DFT results

DFT (PBE) predicts that dhcp magnesium (initial space group P63/mmc) has a volume per atom of 22.9 Å³/atom.

PET-OMAD-S (machine-learned potential) gives tetragonal Ba2ZrTiO6 in #123 (uniaxially strained by -1.2% along [100]) a volume per atom of 13.5 Å³/atom.

DFT (PBE) predicts that tetragonal Hf2ZrTiO8 in #115 has a ΔHf of -3.31 eV per atom.

DFT (PBEsol) gives rock-salt rubidium bromide in #225 (remark: without LO-TO splitting) an ω_max(Γ) of 88 1/cm. When RbBr (Fm-3m) is measured, the highest zone-centre phonon is 88 cm⁻¹ (film, far-infrared transmission).

rSCAN predicts that HfTi3V2N6 in Pmm2 has a density of states N(E) averaged over approximately EF ± 0.4 eV of 0.539 states/eV per atom.

DFT-LDA predicts that B1 silver chloride (uniaxially strained by -1.5% along [110]) has an E(ε) − E(0) of 0.165 meV per atom and a uniaxial stress (tension positive) of -0.199 GPa.

vdW-DF-C09 gives tetragonal Fe2PtNi9 in #123 (under biaxial strain of +2% in the (001) plane) a net spin moment of 0.93 μ_B/atom.

r2SCAN meta-GGA predicts that orthorhombic HfSnTe4 in #74 has a lowest optical-branch frequency at the BZ center (negative for an imaginary mode) of 19.13 1/cm.

DFT (PBE) predicts that rhombohedral Ca4PdO6 in #167 (under biaxial strain of -2.4% in the (0001) plane) has an average electron effective mass of 1.70 m0.

DFT-LDA gives rhombohedral ScIn2GaO6 in #146 (under biaxial strain of -2% in the (0001) plane) an E(ε) − E(0) of 10.56 meV per atom and a mean biaxial stress (tension positive) of -7.519 GPa.

LDA+U gives orthorhombic AgSe2NbO7 in #63 a volume per atom of 12.9 Å³/atom. Measurements on it find a volume of 14.10 Å³/atom (293 K, diffraction).

GW (G0W0 from LDA) predicts that trigonal YScInN3 in #156 has a calculated Eg of 2.17 eV.

DFT (PBE) predicts that trigonal Mg6S3Se2Te in #156 has a volume per atom of 26.0 Å³/atom.

r2SCAN meta-GGA gives NiCu3 in P-6m2 a density of states N(E) averaged over approximately EF ± 0.2 eV of 0.476 states/eV per atom and a mean magnitude of the group velocity on the Fermi surface of 5.853 10⁵ m/s.

PBE+D3(BJ) gives trigonal Al4TeSe2S in #156 (uniaxially strained by -1.6% along [1-100]) a volume per atom of 24.9 Å³/atom.

WC gives Ca2ScSbO6 in I4/m (remark: doubtful) a hole effective mass (harmonic mean over directions) of 2.033 m0.